r2SCAN+rVV10 gives tetragonal Ca₂CdSnTe₄(102) in P4/mmm a specific surface energy of 0.52 J m-2. r2SCAN+rVV10 gives trigonal TlAs in P3̄m1 a net magnetization of 0.00 Bohr magnetons per atom. r²SCAN predicts that orthorhombic Pt₂₇Cu₅(021) in Cmmm has a specific surface energy of 1.70 J m-2. r2SCAN+rVV10 predicts that trigonal MgAl₂Sb₄I₈ in P3̄m1 has a net magnetization of 0.00 Bohr magnetons per atom. r2SCANh gives orthorhombic SrZn₁₅S₁₆ in Pmn2₁ a cell volume per atom of 20.3 Å3/atom. r²SCAN predicts that trigonal Mg₃MnNi₅(0001) in P3̄m1 has a specific surface energy of 1.65 J m-2. r2SCAN+rVV10 predicts that γ-MnSe has a CB to CB+1 separation ΔE at the CBM k-point of 0.07 eV, a minimum energy spacing between the highest and second-highest valence bands near the band edge of 0.00 eV, a hole effective mass in the lightest direction of 0.99 m_0, a highest hole effective mass in any crystal direction of 7.92 m_0, a magnitude of the exchange splitting of the valence band edge of 0.00 eV and an energy separation between the highest and second-highest valence bands at the VBM k-point of 0.23 eV. r²SCAN gives rhombohedral Nb₃WOs(101̄0) in R3̄m a vacuum work function of 3.94 eV. r2SCAN+rVV10 gives tetragonal LaCo₂B₂C in I4/mmm a highest magnetic moment on any atom of 1.19 μB, a μ_0M_s of 0.00 T, an absolute value of the spin polarization at EF of 0.00 % and a FM stabilisation energy against the most favourable competing order of -36.9 meV per magnetic atom. Measurements on InGaS3 (P61) find a band gap of 2.73 eV (imaging spectroscopic ellipsometry). evGW0 predicts that hexagonal InGaS₃ in P6₁ has a theoretical energy band gap of 3.66 eV. r2SCAN+U gives triclinic V₂MoO₇ in P1̄ a compression modulus of 159 GPa. HSEsol predicts that tetragonal Pb₂₆CrSe₂₇ in I4/mmm (remark: the magnetic order is undecided) has a highest magnetic moment on any atom of 3.66 μB and a μ_0M_s of 0.03 T. r²SCAN predicts that orthorhombic CaYSc₂Si₂S₂ in Pmmn has a surface energy γ of the lowest-energy face in its most stable termination of 0.48 J m-2 and an electron work function for the energetically most favorable surface orientation and termination of 2.15 eV. r²SCAN predicts that monoclinic LiIrSi₂O₆(110) in C2/c has a specific surface energy of 1.47 J m-2. HSEsol gives triclinic NaLi₂Ge₃SeS₅ in P1̄ a theoretical min. direct gap of 2.70 eV, a theoretical SOC-corrected band gap of 2.64 eV, a theoretical density of 3.08 g cm⁻³ and a decomposition energy (negative if stable) of 30 meV atom⁻¹. When HfAl (Cmcm) is measured, the formation enthalpy is -79.79 kJ/mol (direct synthesis calorimetry). r²SCAN predicts that CrB-type HfAl in Cmcm has a formation enthalpy of -0.45 eV per atom. r²SCAN predicts that hexagonal Sc₅Ge₃(0001) in P6₃/mcm has a r2SCAN E_ads(CH₄, molecular) of -0.36 eV. GGA-PBEsol gives tetragonal Ta₂₆W₃Bi in P4/mmm a formation enthalpy of 0.03 eV per atom. r²SCAN predicts that fergusonite LaNbO₄ in C2/c has a formation enthalpy of -3.44 eV per atom. r2SCAN+U gives tetragonal CuMnTeO₆ in P4₂nm a highest magnetic moment on any atom of 2.99 μB, a μ_0M_s of 0.25 T, an absolute value of the spin polarization at EF of 100 % and a FM stabilisation energy against the most favourable competing order of -62 meV per magnetic atom. the study of adsorption in HSE06+D4 (starting from r2SCAN+rVV10's structures) predicts that monoclinic RhIr₂S₄(100) in C2/m has a HSE06-D4 Ead of H of -1.14 eV, a HSE06-D4 Ead of S of -1.31 eV and a HSE06+D4 adsorption energy difference (H minus S) of 0.18 eV. r²SCAN gives hexagonal Nb₅N₆(112̄3) in P6₃/mcm a vacuum work function of 3.77 eV. r2SCAN+rVV10 predicts that orthorhombic RbCdCl₃(010) in Pnma has a specific surface energy of 0.34 J m-2. r²SCAN predicts that hexagonal LaNi₆Ge₄(101̄0) in P6̄m2 (non-spin-polarized) has a specific surface energy of 1.53 J m-2. r²SCAN gives triclinic Ca₁₂Gd₅ZrTiTa₅O₃₆ in P1̄ (remark: the magnetic order is undecided) a highest magnetic moment on any atom of 6.84 μB and a μ_0M_s of 0.52 T. r²SCAN gives orthorhombic HfGe₂(131) in Cmcm a specific surface energy of 1.20 J m-2. r²SCAN predicts that orthorhombic W₂B₃ in Pnma has a cell volume per atom of 9.7 Å3/atom. HSE gives triclinic Ga₂₄NbB₇N₃₂ in P1 a theoretical SOC-corrected band gap of 1.33 eV and a decomposition energy (negative if stable) of 237 meV atom⁻¹. r2SCAN+D3 gives rhombohedral RbNa(HNO₃)₆(NO₃)₂ in R3 a formation enthalpy of -0.61 eV per atom. When CuBr (zincblende, F-43m) is measured, the band gap is 2.99 eV. HSE06+D3 predicts that CuBr in P6222 has a theoretical energy band gap of 1.72 eV. HSE gives BaZrP2 in Pmmn a theoretical energy band gap of 0.00 eV. When CaSe (Fm-3m) is measured, the formation enthalpy is -88 kcal/mol (298 K). r²SCAN gives rhombohedral CaSe in R3̄m a formation enthalpy of -2.26 eV per atom.